Calculated properties

| Formula | Symmetry | Case | experimental value | Theory | Remark | Result |
|---|---|---|---|---|---|---|
| Ba3Co4Pt4 | Cmcm | - | - | DFT (PBE) | - | net spin moment 0.66 μB per atom |
| wurtzite BeTe | P63mc | - | - | PET-OMAD-S (machine-learned potential) | - | Hill shear modulus 40.62 GPa; aggregate Young's modulus Y (VRH) 99.14 GPa; elastic stiffness constant C11 117.0 GPa; elastic stiffness constant C12 36.31 GPa; elastic stiffness constant C13 22.14 GPa; elastic stiffness constant C33 136.5 GPa |
| stannite copper zinc tin selenide | - | uniaxial [001] strain of -3% | - | PET-OMat-S (machine-learned potential) | - | elastic strain energy 2.582 meV atom⁻¹; uniaxial tensile stress (negative in compression) -1.115 GPa |
| ordered Zr0.5Ti0.5O2 | I-4m2 | biaxial ε_∥ = +2%, (001) plane | - | DFT (PBEsol) | - | lowest optical phonon frequency at Γ (imaginary shown as negative) -209.0 cm-1; mean clamped-ion dielectric constant 5.652 |
| Li2MgTl | Fm-3m | - | volume = 19.68 Å³/atom (diffraction) | DFT (PBE) | - | mean atomic volume 19.4 Å3/atom |
| ordered Sn0.25Si0.75O2 | Pmm2 | - | - | DFT (r2SCAN) | - | calculated E_gap 4.34 eV |
| TiGe2O6 | C2 | - | - | LDA+U | doubtful | hole conductivity effective mass (directional harmonic mean) 4.001 m_0 |
| Bi2ScFeO6 | R3 | - | - | SevenNet-l3i5 (machine-learned potential) | - | elastic stiffness constant C44 43.50 GPa; polycrystalline Poisson's ratio ν (Hill average) 0.307; aggregate compressional wave velocity V_P 4.644 km/s; polycrystalline transverse sound velocity 2.451 km/s; Debye temperature from elastic constants 343.0 K |
| AuCuSn2 | R3 | - | - | DFT (LDA) | - | density of states N(E) averaged over approximately E_F ± 0.4 eV 0.374 states/eV per atom |
| Pb2HfTiO6 | P4/mmm | - | - | DFT (PBE) | - | hole conductivity effective mass (directional harmonic mean) 0.470 m_0 |
| MoP | P-6m2 | -1.2% biaxial strain in the (0001) plane | unstrained MoP (P-6m2): volume = 14.35 Å³/atom (diffraction) | PET-OMat-S (machine-learned potential) | - | mean atomic volume 14.3 Å3/atom |
| Mg4SnSiO8 | F-43m | -2.4% biaxial strain in the (001) plane, other dimensions held | - | rigid-ion Morse (force field) | - | elastic strain energy 13.87 meV atom⁻¹; mean in-plane stress σ_∥ (positive = tensile) -9.188 GPa |
| calcite-type scandium orthoborate | - | - | - | DFT (r2SCAN) | - | lowest optical phonon frequency at Γ (imaginary shown as negative) 187.7 cm-1 |
| Si2GeO6 | C222 | - | - | DFT (LDA) | - | mean atomic volume 14.5 Å3/atom |
| hcp copper | - | biaxial ε_∥ = +2%, (11-20) plane | - | DFT (LDA) | - | density of states N(E) averaged over approximately E_F ± 0.2 eV 0.313 states/eV per atom; mean Fermi speed 10.04 10⁵ m/s; elastic strain energy 7.722 meV atom⁻¹; mean in-plane stress σ_∥ (positive = tensile) 5.661 GPa |
| ordered CaZr0.5Ti0.5O3 | P4mm | - | - | DFT (PBEsol) | without LO-TO splitting | highest Γ-point phonon frequency 823 cm-1 |
| LaLuAl2O6 | I-42m | at a pressure of 6 GPa | - | SevenNet-0 (machine-learned potential) | - | lowest optical phonon frequency at Γ (imaginary shown as negative) -131.6 cm-1 |
| Hf3NbO8 | I-42m | - | - | RPBE | doubtful | density of states N(E) averaged over approximately E_F ± 0.4 eV 0.339 states/eV per atom |
| Ru4NiSi10 | I4/m | - | - | MACE-MPA-0 (machine-learned potential) | - | K_0 173 GPa |
| Ti2N2O | Cmc21 | - | - | DFT (PBEsol) | - | mass density 2.853 g/cm³; average nearest-neighbor distance 1.843 Å; unit cell dimension a 10.03 Å; b-axis length 5.981 Å; lattice parameter c 5.427 Å; Ti-site bond length averaged over the 4 nearest neighbours 1.879 Å |
| ordered Ge0.5Si2.5N4 | Pm | biaxial ε_∥ = +2.25%, (001) plane | - | GFN1-xTB (tight binding) | - | elastic strain energy 11.34 meV atom⁻¹; mean in-plane stress σ_∥ (positive = tensile) 6.878 GPa |
| wurtzite zinc telluride | P63mc | - | ZnTe (P63mc): band gap = 2.3 eV (nanostructure, micro-photoluminescence of single nanowires at room temperature) | DFT (PBEsol) | - | calculated direct band gap 1.288 eV |
| MoOS | F-43m | [001]–[110] shear strain: +1.8% | - | PBE0@PBE | - | calculated E_gap 2.65 eV |
| KYS2 | R-3m | -1.5% uniaxial strain along [1-100] | - | HSE06@PBE | - | calculated direct band gap 4.119 eV |
| ordered Sn0.75Si0.25C | P-43m | biaxial ε_∥ = -0.8%, (001) plane | - | LAK | - | calculated E_gap 2.24 eV |
| AuCu3Sn4 | C2/m | biaxial ε_∥ = -0.75%, (001) plane | - | PET-MAD-S 1.6 (machine-learned potential) | - | mean atomic volume 19.6 Å3/atom |
| AgAsO2 | P4mm | keeping the AgSbO2 lattice | - | DFT (LDA) | doubtful | density of states N(E) averaged over approximately E_F ± 0.2 eV 0.178 states/eV per atom |
| α-disodium disulfide | - | - | - | DFT (PBE) | - | calculated direct band gap 1.704 eV |
| ZnGeO2 | P4/nmm | - | - | DFT (r2SCAN) | - | hole conductivity effective mass (directional harmonic mean) 0.941 m_0 |
| CdP2 (cadmium diphosphide) | I4122 | [110]–[001] shear strain: +4.5% | - | DFT (r2SCAN) | - | conduction-band effective mass 0.32 m_0 |
| CoNiGeSi | Pm | - | - | DFT (PBE) | - | mean atomic volume 12.8 Å3/atom |
| Ag2InScO4 | P-3m1 | - | - | GW (G₀W₀@PBE) | - | calculated E_gap 1.98 eV |